Computed values

compound, space group, system, method, remark, result, observed
LiFeSn2O6, C2/c, "Ru substituting for Fe, 1 in 4", r2SCAN+rVV10, not the ground state; doubtful: it includes the strain energy of another functional's geometry, substitution energy 2.4 eV, -
Sc5As4Se, C2/m, "Sb substituting for As (site 2 of 2), 1 in 12", DFT-HSE06, -, substitution energy 1.3 eV, -
Pd3In, "P6_3/mmc, no. 194", "(10-10) face, 9.8 Å thick film", DFT-HSE06, -, work function 4.7 eV, -
TaWSe4, Pmma, "neutral W vacancy, 24-atom cell", r2SCAN+rVV10, "doubtful: the cells may differ in a second way, such as a distortion that only some of them made, so their differences needn't come from the stated change", density of states within about 0.4 eV of the Fermi level 0.360 states/eV per atom, -
PbGeI4, "C2/m, no. 12", "2D sheet, 4-layer", DFT-HSE06, -, theoretical band gap 2.8 eV, -
Y3PtAuAgIn3, "P3, no. 143", "neutral interstitial H atom, 27-atom cell, chemical potentials of the pure elements", PET-OMAD-S (machine-learned potential), -, formation energy -0.4 eV, -
Cu3In2, "P-3m1, no. 164", -, SevenNet-0 (machine-learned potential), -, lowest optical phonon at the zone centre (negative if imaginary) 74.24 cm⁻¹, -
Ga7As4Sb3, "Cm, no. 8", "neutral Sb vacancy (site 3 of 3), supercell of 28 atoms", DFT (LDA), -, theoretical gap between filled and empty levels 0.000 eV, -
beta-Y2NCl3, -, -, SevenNet-l3i5+D3(BJ) (machine-learned potential), -, volume 22 Å³ per atom, volume 21.86 Å³/atom (diffraction)
Ca4Cu, "P-1, no. 2", "neutral interstitial B atom, supercell of 30 atoms", DFT-r2SCAN, -, density of states within about 0.4 eV of the Fermi level 0.896 states/eV per atom, -
Zr4ZnInC2, "P-6m2, no. 187", "(11-20) face, 5.0 Å thick film", DFT-PBEsol, -, density of states within about 0.2 eV of the Fermi level 0.855 states/eV per atom, -
TaWSSe3, P-3m1, -, optB86b-vdW, -, density of states within about 0.4 eV of the Fermi level 0.344 states/eV per atom, -
Fe5Sb4, "I4/m, no. 87", "(1 1 0) face, 13.1 Å thick film", DFT-r2SCAN, -, density of states within about 0.2 eV of the Fermi level 0.599 states/eV per atom; spin polarisation near the Fermi level -22.40 %; largest spin moment on one atom 2.654 μB, -
Sc6Ge2PTe3, C2/m, "neutral Sc vacancy (site 1 of 2), 36-atom cell, from the pure elements", r2SCAN+SOC, doubtful: it includes the strain energy of another functional's geometry, formation energy 3.6 eV, -
BaBi2O6, "P-31m, no. 162", "(10-11) face, 14.8 Å thick film", DFT (LDA), -, ionization energy 6.6 eV, -
Rb3TaSe2Po2, "Fmm2, no. 42", "(1 1 0) face, 12.7 Å thick film", DFT-r2SCAN, -, ionization energy 5.0 eV, -
CaAg2Al2, "P4/nmm, no. 129", -, DFT-r2SCAN, -, volume 21 Å³ per atom, -
In2Te5(II), C2/c, "sheet, 2 layers", r2SCAN+D3(BJ), "doubtful: the cells may differ in a second way, such as a distortion that only some of them made, so their differences needn't come from the stated change", electron effective mass 0.31 electron masses, -
FeNi6Ga, "P4/mmm, no. 123", -, GAM, -, density of states within about 0.4 eV of the Fermi level 0.793 states/eV per atom; spin polarisation near the Fermi level -53.04 %; largest spin moment on one atom 3.087 μB, -
U2PN2, P-3m1, "Se substituting for P, 1 in 6", DFT-PBEsol, -, substitution energy -0.5 eV, -
Nb4InGaC2, "P-6m2, no. 187", "neutral interstitial Ar atom, supercell of 32 atoms", r2SCAN+SOC, -, density of states within about 0.4 eV of the Fermi level 0.395 states/eV per atom, -
Ag9Zn2Al, P4/mmm, "neutral Zn-on-Ag antisite (site 2 of 4), 24-atom cell, from the pure elements", DFT-r2SCAN, doubtful, formation energy 0.1 eV, -
Ti2ZrMoTe8, -, "neutral Ti vacancy in a sheet, 24-atom cell", DFT-PBEsol, not the ground state, density of states within about 0.4 eV of the Fermi level 0.653 states/eV per atom; largest spin moment on one atom 0.000 μB, -
CoPd2, "C2/m, no. 12", "(0 0 1) face, 5.9 Å thick film", DFT-PBEsol, -, theoretical band gap 0.0 eV, -
IrPb, "Cmcm, no. 63", -, DFT-PBEsol, -, volume 21 Å³ per atom, IrPb (P63/mmc): volume 19.21 Å³/atom (diffraction)
Hf2CS, "R3m, no. 160", "N incorporated on the S sublattice, x_N = 25%", WC, -, density of states within about 0.4 eV of the Fermi level 0.217 states/eV per atom, -
YHBrI, "P-3m1, no. 164", "2D sheet, 2-layer", HISS+SOC, -, electron effective mass 1.23 electron masses, -
BaSbAsO6, "P312, no. 149", -, MACE-MPA-0 (machine-learned potential), -, lowest optical phonon at the zone centre (negative if imaginary) 88.46 cm⁻¹, -
KNa2CrO4, "I-42m, no. 121", -, r2SCAN+rVV10, -, magnetic moment 0.1 μB per atom, -
Ag2MnAlS4, "I-4, no. 82", "neutral Ag vacancy (site 1 of 2), supercell of 32 atoms", HSE03, -, net spin moment of the cell 15 μB; largest spin moment on one atom 4.234 μB, -
GaN, -, "film, in (110) orientation,, ≈8 Å thick, Ga → In substitution at the outermost Ga sites", DFT-PBEsol, -, mean distance to the nearest neighbour 2.082 Å; height between the outermost atoms 6.350 Å; distance from a replaced site to the nearest atom of the rest of the film 2.126 Å, -
Mo3Ag, "Cmmm, no. 65", -, EAM (force field), -, shear modulus (Hill average) 81.09 GPa; Young's modulus (Hill average) 212.3 GPa; Poisson's ratio (Hill average) 0.309; longitudinal speed of sound in a polycrystal 5.386 km/s; transverse speed of sound in a polycrystal 2.833 km/s; elastic Debye temperature 372.3 K, -